Calculated properties

Within SCAN, Sn2TeSe6 in P-31m, no. 162 is found to have a hole mass (harmonic mean over directions) of 1.074 m_e. Cd3Zn3S4Te2 in P3m1, no. 156 was studied in r²SCAN, where its electron effective mass equals 0.15 m_e. K2LiScI2Br4 in I4/m (+0.75% biaxial strain in the (110) plane) was studied in r2SCAN+rVV10, where its energy relative to the unstrained cell equals 0.437 meV/atom and its mean in-plane stress, positive in tension equals 0.292 GPa. Within HSE06, Sr2AlGeP in P2_1/m, no. 11 (lattice parameters set to Ca2AlGeP values) is found to have a calculated band gap of 0.2 eV. Experimentally, Ga2AlN3 (alloy, P63mc) has a band gap of 4.09 eV (film, photoluminescence peak). Within GW (G₀W₀@HSE06), Ga2AlN3 in P3m1, no. 156 is found to have a calculated band gap of 4.2 eV. Experiment gives Ni2P (P-62m) a formation enthalpy of -44 kcal/mol (298 K). dinickel phosphide (Ni2P) in Fm-3m, no. 225 was studied in LDA, where its formation energy equals -0.6 eV/atom. Pt2Pd2Co3Ni in C2/m, no. 12 was studied in PBEsol, where its volume equals 13 Å³/atom. BaZn2GaSn in I4mm was studied in r²SCAN, where its resistivity times mean free path, ρλ (along c) equals 19.08 10⁻¹⁶ Ω m². La2InSi in P4/mmm, no. 123 (lattice parameters set to La2InGa values) was studied in PBEsol (remark: doubtful), where its mean Fermi velocity equals 2.844 10⁵ m/s. Within PBEsol, Pd2InF8 in C2/m is found to have a formation energy of -1.6 eV/atom. La2Rh3Ge in R-3m was studied in MACE-MPA-0 (machine-learned potential), where its lowest optical phonon at the zone centre (negative if imaginary) equals 61.97 cm⁻¹. aluminum monosulfide (AlS) in R-3m, no. 166 was studied in LDA (remark: without LO-TO splitting), where its highest zone-center phonon equals 499 cm-1.